Crystal, Symmetry, System, measured, Functional, Remark, Result
orthorhombic Cu7Ag(013) surface, No. 47, -, -, r2SCAN, -, surface energy per unit area 1.53 J m⁻²
orthorhombic MgPtSi, No. 62, -, -, r2SCAN, -, ⟨ε2^inter⟩ (λ = 800–2500 nm) 39.0; average 700–1350 nm optical absorption per particle volume for a small spherical nanoparticle in water 4.3 μm² per μm³; average 400–700 nm optical absorption per particle volume for a small spherical nanoparticle in water 21.5 μm² per μm³
cubic LiNbTcBi, No. 216, "temperature: 300, bands: hse06, carriers: holes, doping: 19", -, perturbation theory (r2SCAN), -, clamped-ion permittivity ε∞ used for AMSET transport calculations 29.0
rhombohedral ScTiNbB6, No. 160, -, -, r2SCAN, -, electron-phonon resistivity at 300 K 8.1 micro-ohm cm
wurtzite mercury selenide, -, spin-paired calculation, HgSe (F-43m): volume = 28.07 Å³/atom (diffraction), HSE06+D3, -, cell volume per atom 28.2 A^3/atom
orthorhombic CaTa3ON5, No. 63, -, -, HSE06, -, cell volume per atom 12.2 A^3/atom
monoclinic Sr2MgTeO6, No. 12, -, -, r2SCAN, -, D_calc 5.65 g/cm³; energy above the convex hull of competing phases -64 meV atom⁻¹; atomization energy per atom 5.01 eV per atom
KCu3S2, P-3m1, -, -, r2SCAN+rVV10, -, ΔHf -0.56 eV per atom
monoclinic Sr2B6O11, No. 13, -, -, "r2SCAN, of the electrons alone, at long wavelengths", -, birefringence 0.079; refractive index 1.522
orthorhombic K3CuO2, No. 72, -, -, r2SCAN+U, -, cell volume per atom 19.7 A^3/atom
orthorhombic HfGeS4, No. 62, -, -, HSEsol, without LO-TO splitting, highest-frequency Γ mode without LO–TO splitting 453 1/cm
tetragonal CsAgF2, No. 123, -, -, r2SCAN, -, incompressibility 37 GPa
Tm10Zr4O23, Amm2, -, -, r2SCAN0, without LO-TO splitting, highest-frequency Γ mode without LO–TO splitting 743 1/cm
Y2Si3O3N4, P-421m, -, -, r2SCAN, -, calculated band gap 3.28 eV
BeCdSn2As4, I-42m, -, -, HSE06+D3, -, net magnetization 0.00 μ_B/atom
triclinic Tl2Ba2Mg11Sb2F34, No. 2, -, -, r2SCAN, -, G-modulus 33 GPa; elastic modulus (E) 83 GPa
BaSrAuSb, P4/nmm, (112) surface, -, r2SCAN, -, surface energy per unit area 0.54 J m⁻²
tetragonal VN (vanadium nitride), No. 139, -, -, r2SCAN, -, net magnetization 0.00 μ_B/atom
orthorhombic Sr3Ti2O6, No. 44, -, -, r2SCAN, the magnetic order is undecided, net magnetization 0.02 μ_B/atom
rhombohedral ordered GeTe0.5Se0.5, No. 160, -, -, HSE06, -, calculated band gap 0.74 eV
cubic Ce3N4, No. 220, -, -, HSE06, -, calculated band gap 2.49 eV
Sb2O3F3, R32, -, -, G0W0@r2SCAN, -, band narrowing at EF from r2SCAN to G0W0 -3 %; G0W0 occupied bandwidth (r2SCAN starting point) 1.54 eV; Z(EF) from r2SCAN-based G0W0 0.55
orthorhombic SOF2 (thionyl fluoride), No. 31, -, -, HSE06+D3, -, cell volume per atom 17.3 A^3/atom
rhombohedral MgVO2, No. 166, temperature: 300, -, Boltzmann equation in r2SCAN+U, without scattering by spins, "average lattice thermal conductivity at 300 K (r2SCAN+U) 30.9 W/m-K; κ_lat along the lowest-conductivity axis (T = 300 K, BTE, r²SCAN+U) 29.99 W/m-K; lattice thermal conductivity anisotropy κ_max/κ_min at 300 K (r2SCAN+U, BTE) 1.09"
orthorhombic barium disilicide, -, temperature: 300, "thermal conductivity = 1.6 W/(m K) (polycrystal, 295 K)", HSE06, -, "lattice part of the thermal conductivity parallel to c at 300 K (Boltzmann transport theory, HSE06 hybrid DFT) 1.32 W/m-K"
orthorhombic Zn2InPSe2, No. 44, -, -, r2SCAN, -, electronic part of the relative permittivity at the r²SCAN level 7.48
hexagonal LiNbO2 (lithium niobite), No. 194, "gap: HSE06, wavelength: 288, period: 79, width: 24, height: 118", -, "Meep, on r2SCAN with the gap of HSE06", -, wire-grid polarisation extinction ratio for 288 nm light 26.4 dB; wire-grid polarizer transmittance at 288 nm 66 %
orthorhombic BeFeF4, No. 63, -, -, r2SCAN+rVV10, -, ΔHf -2.93 eV per atom
rhombohedral Ba2Pr3As4Br, No. 166, -, -, r2SCAN+rVV10, 4f moments left out, net magnetization 0.00 μ_B/atom
monoclinic TiGeWO6, No. 9, start: r²SCAN, -, G0W0@r2SCAN, -, smallest direct quasiparticle gap from G0W0 on top of r2SCAN 2.56 eV; smallest vertical gap minus band gap by single-shot GW on r2SCAN orbitals 0.02 eV
NpB12, Fm-3m, -, -, r2SCAN, -, cell volume per atom 8.1 A^3/atom
tetragonal MnO (manganese(II) oxide), No. 119, -, -, r2SCAN, -, net magnetization 0.00 μ_B/atom